Compound; Space group; Functional; Result; measured
GeP2O6F2; P-3; HSE06+D3(BJ); calculated band gap E_g 7.32 eV; -
K5CuO2Te; P4/mmm, no. 123; SevenNet-0 (machine-learned potential); enthalpy of formation -1.14 eV per atom; -
CO2; P4_2/mnm, no. 136; DFT-LDA; B_0 21 GPa; CO2 (Pa-3): bulk modulus = 8 GPa (from measured speeds of sound)
Na2LiCu3Ge6; R32, no. 155; r²SCAN; volume 21.2 A^3/atom; -